Computed values

[r²SCAN] SrScHfPt2 (100) surface (I-4m2, no. 119), d_slab = 4.5 Å: work function Φ = 3.0 eV
[r²SCAN] Cs2Hg3Ge2S8 (P-1, no. 2): a = 6.635 angstrom, lattice parameter b = 7.934 angstrom, unit cell dimension c = 9.334 angstrom, volumetric mass density = 4.804 g/cm³, average nearest-neighbour interatomic distance = 2.440 angstrom, separation of the closest pair of atoms = 2.210 angstrom; vs experimental value: a = 6.612 Å (on the paper's own axes)
[r²SCAN] FeZn2 (I4/mmm), (110) surface, 9.1 Å film: average nearest-neighbour interatomic distance = 2.556 angstrom, extent of the slab's atomic coordinates along the surface normal = 7.440 angstrom, separation of the closest pair of atoms = 2.471 angstrom
[r²SCAN] Ca4AuAg2In (R-3m): N(E) within ~0.4 eV of EF = 0.535 states/eV per atom
[mBEEF] cubic inverse perovskite Ca3GeO, substitutional As on the Ge site, 1 out of 8 (remark: doubtful: it includes the strain energy of another functional's geometry): ΔE_sub = -0.7 eV
[r2SCAN+D3(BJ)] Ga3Al2N2As3 (Cm, no. 8), neutral vacant Ga site (site 3 of 3), 40-atom host supercell, chemical potentials taken from the elemental phases: formation enthalpy = 2.3 eV
[rVV10] Zr4I4BrCl3 (P1): bulk modulus K = 27 GPa
[PBEsol] U2N2Te (P-3m1, no. 164): N(E) within ~0.4 eV of EF = 1.816 states/eV per atom, spin polarization near the Fermi level = 69.69 %, maximum atom-resolved spin moment = 1.399 Bohr magnetons
[r²SCAN] nickel trifluoride, slab cut parallel to the (11-20) plane, approximately 10 Å thick, with Cl on the outermost F sites: maximum atom-resolved spin moment = 1.687 Bohr magnetons
[PBEsol+D3] Li2SnS2Se (Cmc21, no. 36) (remark: doubtful: it includes the strain energy of another functional's geometry): formation enthalpy = -0.9 eV atom⁻¹
[r²SCAN] MoPd9Ag2 (P4/mmm, no. 123): a = 3.933 angstrom, unit cell dimension c = 11.85 angstrom
[HSE06] NiTi2O5 (Cmcm), (001) surface, 9.8 Å film: ionization potential (IP) = 6.5 eV
[r²SCAN] HfZr5Ru4 (P4/mmm, no. 123): N(E) within ~0.2 eV of EF = 0.488 states/eV per atom
[r²SCAN] KRuPb2O6 (P21/c), (010) surface, 6.3 Å film: maximum atom-resolved spin moment = 0.668 Bohr magnetons
[r²SCAN] VTa2NbC4 (R-3m), Mo substituting for Nb, 1 in 4: N(E) within ~0.4 eV of EF = 0.370 states/eV per atom
[PET-OMat-S (machine-learned potential)] Cd4Hg3Te7 (R3m, no. 160), substitutional Mg on the Cd site (site 3 of 4), 1 out of 12: ΔE_sub = -0.8 eV
[HSE03] Y2RhPt5 (Pbam, no. 55), neutral interstitial H, 32 atoms/cell: N(E) within ~0.4 eV of EF = 0.625 states/eV per atom
[PBEsol] Cu2InGaTe4 (I-42m, no. 121), substitutional Si on the Ga site, 1 out of 4: ΔE_sub = 1.4 eV
[PET-OMat-S (machine-learned potential)] Pd6AuSb2 (C2/m, no. 12), neutral vacant Sb site, 36-atom host supercell, chemical potentials taken from the elemental phases: formation enthalpy = 2.2 eV
[r2SCAN+SOC] MgHf2Ir3 (101) surface (P4/mmm, no. 123), d_slab = 12.0 Å (remark: doubtful: it includes the strain energy of another functional's geometry): E_surf = 2.4 J/m2
[r2SCAN+rVV10] MgLaPt4Al2 (11-20) surface (R-3m, no. 166), d_slab = 6.4 Å: work function Φ = 4.1 eV
[optB88-vdW] cubic indium(III) oxide, substitutional Au on the In site (site 1 of 2), 1 out of 16 (remark: doubtful: it includes the strain energy of another functional's geometry): ΔE_sub = 5.1 eV
[HSE06+D3(BJ)] SnAu2F8 (P-1), sheet, 2 layers: calculated bandgap energy = 3.2 eV
[PBEsol] VCoAs, slab cut parallel to the (110) plane, approximately 8 Å thick, indexed in the ordered unit cell, with Ir on the outermost Co sites (remark: doubtful: the gap is so narrow that the bands may be crossed or inverted): calculated bandgap energy = 0.1 eV
[optB88-vdW] CdSnPAs (I212121), Ge substituting for As, 1 in 10: ΔE_sub = 1.0 eV
[LDA] tin(II) sulfide (P21/m, no. 11), substitutional Se on the S site, 1 out of 16 (remark: doubtful: it includes the strain energy of another functional's geometry): ΔE_sub = 0.4 eV
[r²SCAN] post-perovskite magnesium metagermanate (Cmcm, no. 63), substitutional P on the O site (4-fold site), 1 out of 18: total magnetic moment per cell = 1 Bohr magnetons, maximum atom-resolved spin moment = 0.457 Bohr magnetons
[vdW-DF3-opt2] NiAlPb (F-43m): N(E) within ~0.4 eV of EF = 0.371 states/eV per atom
[HSE06] β-silylpotassium, neutral H self-interstitial, 40-atom host supercell, chemical potentials taken from the elemental phases: formation enthalpy = 0.9 eV
[r2SCAN+rVV10+SOC] ZrAgAl (11-20) surface (P-6m2, no. 187), d_slab = 11.2 Å: N(E) within ~0.2 eV of EF = 0.811 states/eV per atom
[PBEsol] Pt4PdNi5 (110) surface (P4/mmm, no. 123), d_slab = 7.6 Å: E_surf = 2.4 J/m2
[HSE03] Mo2S2SeTe (P-6m2, no. 187): calculated largest spacing between adjacent energy levels near the Fermi level = 0.470 eV, calculated HOMO-LUMO gap = 0.470 eV